Simulation summary

PBE gives KBiHf2O6 in Amm2 (+3% (001) biaxial strain) a unit-cell edge length a of 8.552 angstrom, a b lattice parameter of 5.987 angstrom, a cell length c of 5.826 angstrom, a theoretical density of 7.805 g/cc, a mean nearest-neighbour distance of 2.161 angstrom and a distance from potassium to the closest atom in its first coordination shell of 2.884 angstrom.
r2SCAN+rVV10 predicts that Ga4N3Sb in P3m1 (at 1 GPa) has a unit-cell edge length a of 3.156 angstrom, a cell length c of 13.94 angstrom, a theoretical density of 6.111 g/cc, a mean nearest-neighbour distance of 2.038 angstrom, a distance from gallium to the closest atom in its first coordination shell of 1.932 angstrom and a longest Ga bond length in the first coordination shell of 1.987 angstrom.
PBE gives Rb4Si2GeCS2 in Cm (+2.4% uniaxial strain parallel to [100]) a unit-cell edge length a of 14.78 angstrom, a b lattice parameter of 5.965 angstrom, a cell length c of 7.400 angstrom, a theoretical density of 3.079 g/cc, a mean nearest-neighbour distance of 2.577 angstrom and a distance from silicon to the closest atom in its first coordination shell of 1.816 angstrom.
PBE gives CoNi3Si8 in C2/m (-0.75% biaxial strain in the (010) plane) a unit-cell edge length a of 12.59 angstrom, a b lattice parameter of 3.855 angstrom, a cell length c of 6.559 angstrom, a theoretical density of 4.873 g/cc, a mean nearest-neighbour distance of 2.314 angstrom and a distance from silicon to the closest atom in its first coordination shell of 2.300 angstrom.
PBE gives Li2TiMoO6 in P4/mmm (under 5 GPa) a unit-cell edge length a of 3.819 angstrom, a cell length c of 7.662 angstrom, a theoretical density of 3.770 g/cc, a mean nearest-neighbour distance of 1.975 angstrom, a distance from lithium to the closest atom in its first coordination shell of 2.296 angstrom and a longest Li bond length in the first coordination shell of 2.296 angstrom.
PBEsol gives InGaPAs in Pm (-3% (100) biaxial strain) a unit-cell edge length a of 7.164 angstrom, a b lattice parameter of 3.944 angstrom, a cell length c of 6.870 angstrom, a theoretical density of 5.257 g/cc, a mean nearest-neighbour distance of 2.405 angstrom and a distance from indium to the closest atom in its first coordination shell of 2.486 angstrom.
r2SCAN gives a two-dimensional structure of TiBr2 (uniaxial strain of +2.4% parallel to the shortest primitive vector) a unit-cell edge length a of 3.510 angstrom, a b lattice parameter of 6.176 angstrom, a mean nearest-neighbour distance of 2.602 angstrom, a separation of the outermost nuclei along the surface normal of 3.762 angstrom, a distance from bromine to the closest atom in its first coordination shell of 2.575 angstrom and a longest Br bond length in the first coordination shell of 2.840 angstrom.
LDA gives Pb2FeCoO6 in Fm-3m a unit-cell edge length a of 7.509 angstrom, a theoretical density of 9.806 g/cc, a mean nearest-neighbour distance of 2.033 angstrom, a distance from oxygen to the closest atom in its first coordination shell of 1.877 angstrom and a longest O bond length in the first coordination shell of 1.877 angstrom.
r2SCAN predicts that TaTi4C5 in R-3m (-1.5% uniaxial strain along [0001]) has a unit-cell edge length a of 3.099 angstrom, a cell length c of 37.15 angstrom, a theoretical density of 6.974 g/cc, a mean nearest-neighbour distance of 2.168 angstrom, a distance from titanium to the closest atom in its first coordination shell of 2.151 angstrom and a longest Ti bond length in the first coordination shell of 2.193 angstrom.
PBE predicts that Ba2HfZrTe6 in P-3m1 (under 2 GPa) has a unit-cell edge length a of 7.672 angstrom, a cell length c of 6.502 angstrom, a theoretical density of 6.563 g/cc, a mean nearest-neighbour distance of 3.060 angstrom, a distance from barium to the closest atom in its first coordination shell of 3.828 angstrom and a longest Ba bond length in the first coordination shell of 3.866 angstrom.
PBEsol predicts that HfZrNbN3 in P-3m1 has a unit-cell edge length a of 3.168 angstrom, a cell length c of 15.45 angstrom, a theoretical density of 10.01 g/cc and a mean nearest-neighbour distance of 2.221 angstrom.
PBEsol predicts that GeSiN2O in Cc (+2% uniaxial strain parallel to [010]) has a unit-cell edge length a of 9.107 angstrom, a b lattice parameter of 5.758 angstrom, a cell length c of 4.984 angstrom, a theoretical density of 3.678 g/cc, a mean nearest-neighbour distance of 1.700 angstrom and a distance from germanium to the closest atom in its first coordination shell of 1.765 angstrom.
r2SCAN+D3(BJ) predicts that AsSI in Pnma (-1% (001) biaxial strain) has a unit-cell edge length a of 8.422 angstrom, a b lattice parameter of 3.820 angstrom, a cell length c of 10.11 angstrom, a theoretical density of 4.778 g/cc, a mean nearest-neighbour distance of 2.486 angstrom and a distance from arsenic to the closest atom in its first coordination shell of 2.266 angstrom.
r2SCAN predicts that a two-dimensional structure of ScGe2SbS5 has a unit-cell edge length a of 3.818 angstrom, a mean nearest-neighbour distance of 2.635 angstrom and a separation of the outermost nuclei along the surface normal of 12.42 angstrom.
PBE+D3(BJ) gives CdTeMoO6 in P-421m (+1.2% (001) biaxial strain) a unit-cell edge length a of 5.361 angstrom, a cell length c of 9.000 angstrom, a theoretical density of 5.546 g/cc, a mean nearest-neighbour distance of 1.879 angstrom, a distance from tellurium to the closest atom in its first coordination shell of 1.912 angstrom and a longest Te bond length in the first coordination shell of 2.186 angstrom. In the lab, unstrained CdTeMoO6 (tetragonal, P-421m) shows a = 5.284 Å and a density of 5.682 g/cm³ (X-ray density).
PBEsol predicts that Pt3PdSi4 in Pm (+1.2% (100) biaxial strain) has a unit-cell edge length a of 5.516 angstrom, a b lattice parameter of 3.610 angstrom, a cell length c of 6.027 angstrom, a theoretical density of 11.12 g/cc, a mean nearest-neighbour distance of 2.424 angstrom and a distance from palladium to the closest atom in its first coordination shell of 2.423 angstrom.
PBEsol predicts that MgScGaO4 in R3m (+0.5% uniaxial strain parallel to [0001]) has a unit-cell edge length a of 3.295 angstrom, a cell length c of 25.17 angstrom, a theoretical density of 4.274 g/cc, a mean nearest-neighbour distance of 1.972 angstrom, a distance from oxygen to the closest atom in its first coordination shell of 1.903 angstrom and a longest O bond length in the first coordination shell of 2.155 angstrom.
PBE gives arsenopyrite-type CoSb2 (+0.5% uniaxial strain parallel to [100]) a unit-cell edge length a of 6.563 angstrom, a b lattice parameter of 6.406 angstrom, a cell length c of 6.571 angstrom, a theoretical density of 8.184 g/cc, a mean nearest-neighbour distance of 2.539 angstrom and a distance from cobalt to the closest atom in its first coordination shell of 2.515 angstrom. Experiment gives CoSb2 (P21/c) a = 6.508, b = 6.388, c = 6.543 Å (powder, on the paper's own axes). Experiment gives unstrained CoSb2 (P21/c) a density of 8.34 g/cm³ (300 K).
r2SCAN predicts that AgCuAl3 in Cm (+2.4% uniaxial strain parallel to [100]) has a unit-cell edge length a of 9.016 angstrom, a b lattice parameter of 2.861 angstrom, a cell length c of 6.868 angstrom, a theoretical density of 5.505 g/cc, a mean nearest-neighbour distance of 2.647 angstrom and a distance from copper to the closest atom in its first coordination shell of 2.619 angstrom.
PBEsol gives BaSrHfTiO6 in Pmmm (-1% biaxial strain in the (100) plane) a unit-cell edge length a of 4.075 angstrom, a b lattice parameter of 5.631 angstrom, a cell length c of 5.634 angstrom, a theoretical density of 7.030 g/cc, a mean nearest-neighbour distance of 2.141 angstrom and a distance from barium to the closest atom in its first coordination shell of 2.815 angstrom.
PBEsol predicts that Cs3Bi2 in C2/c (-1% uniaxial strain parallel to [100]) has a unit-cell edge length a of 9.812 angstrom, a b lattice parameter of 10.40 angstrom, a cell length c of 10.01 angstrom, a theoretical density of 5.489 g/cc, a mean nearest-neighbour distance of 3.497 angstrom and a distance from bismuth to the closest atom in its first coordination shell of 2.939 angstrom. Experiment gives Cs3Bi2 (C2/c) a = 10.078, b = 10.321, c = 10.145 Å (on the paper's own axes).
PBEsol gives HfTiO4 in Pmn21 (-1.2% (010) biaxial strain) a unit-cell edge length a of 3.836 angstrom, a b lattice parameter of 6.293 angstrom, a cell length c of 9.113 angstrom, a theoretical density of 4.384 g/cc, a mean nearest-neighbour distance of 1.879 angstrom and a distance from titanium to the closest atom in its first coordination shell of 1.790 angstrom. Experimentally, unstrained HfTiO4 (Pbcn) has a density of 7.21 g/cm³.
PBE predicts that Pb2HgSe3 in P-3m1 has a unit-cell edge length a of 4.317 angstrom, a cell length c of 10.40 angstrom, a theoretical density of 8.424 g/cc, a mean nearest-neighbour distance of 3.013 angstrom, a distance from selenium to the closest atom in its first coordination shell of 2.942 angstrom and a longest Se bond length in the first coordination shell of 3.088 angstrom.
PBE gives Pb4Zn2SeTe5 in Pm a unit-cell edge length a of 7.780 angstrom, a b lattice parameter of 4.461 angstrom, a cell length c of 12.33 angstrom, a theoretical density of 6.706 g/cc, a mean nearest-neighbour distance of 2.849 angstrom and a β (conventional cell) of 104.0 °.
rev-vdW-DF2 predicts that CdSnSbBi in Pmm2 (-1% (100) biaxial strain) has a unit-cell edge length a of 4.520 angstrom, a b lattice parameter of 5.506 angstrom, a cell length c of 4.565 angstrom, a theoretical density of 8.213 g/cc, a mean nearest-neighbour distance of 3.053 angstrom and a distance from tin to the closest atom in its first coordination shell of 3.015 angstrom.
PBE predicts that CuGaO2 in P3m1 has a unit-cell edge length a of 3.236 angstrom, a cell length c of 5.499 angstrom, a theoretical density of 5.503 g/cc, a mean nearest-neighbour distance of 1.922 angstrom, a distance from oxygen to the closest atom in its first coordination shell of 1.844 angstrom and a longest O bond length in the first coordination shell of 2.022 angstrom. Measurements on CuGaO2 (R-3m) find a density of 6.034 g/cm³ (X-ray).
PBEsol predicts that AlTaO4 in Cmc21 (+1.5% (001) biaxial strain) has a unit-cell edge length a of 3.673 angstrom, a b lattice parameter of 16.17 angstrom, a cell length c of 4.850 angstrom, a theoretical density of 6.269 g/cc, a mean nearest-neighbour distance of 1.845 angstrom and a distance from tantalum to the closest atom in its first coordination shell of 1.819 angstrom. In experiments on unstrained AlTaO4 (alumotantite, Pbcn), the density is 7.47 g/cm³.
PBE gives Ni2GaAl in P4/mmm (+2% (110) biaxial strain) a unit-cell edge length a of 4.080 angstrom, a cell length c of 2.986 angstrom, a theoretical density of 7.159 g/cc, a mean nearest-neighbour distance of 2.528 angstrom, a distance from gallium to the closest atom in its first coordination shell of 2.528 angstrom and a longest Ga bond length in the first coordination shell of 2.528 angstrom.
PBEsol gives Ir3Cu4Al5 in Cmm2 a unit-cell edge length a of 4.582 angstrom, a b lattice parameter of 8.095 angstrom, a cell length c of 8.775 angstrom, a theoretical density of 9.854 g/cc and a mean nearest-neighbour distance of 2.416 angstrom.
PBE gives FeNiB2 in Pmn21 a unit-cell edge length a of 3.073 angstrom, a b lattice parameter of 5.200 angstrom, a cell length c of 3.964 angstrom, a theoretical density of 7.140 g/cc, a mean nearest-neighbour distance of 1.967 angstrom and a distance from boron to the closest atom in its first coordination shell of 1.845 angstrom.
rev-vdW-DF2 gives WTaSe2Te2 in P-6m2 a unit-cell edge length a of 3.487 angstrom, a cell length c of 13.48 angstrom, a theoretical density of 9.103 g/cc and a mean nearest-neighbour distance of 2.673 angstrom.
r2SCAN gives Ti2NbCN2 in Amm2 (+1% (100) biaxial strain) a unit-cell edge length a of 4.317 angstrom, a b lattice parameter of 4.373 angstrom, a cell length c of 13.11 angstrom, a theoretical density of 6.136 g/cc, a mean nearest-neighbour distance of 2.150 angstrom and a distance from carbon to the closest atom in its first coordination shell of 2.150 angstrom.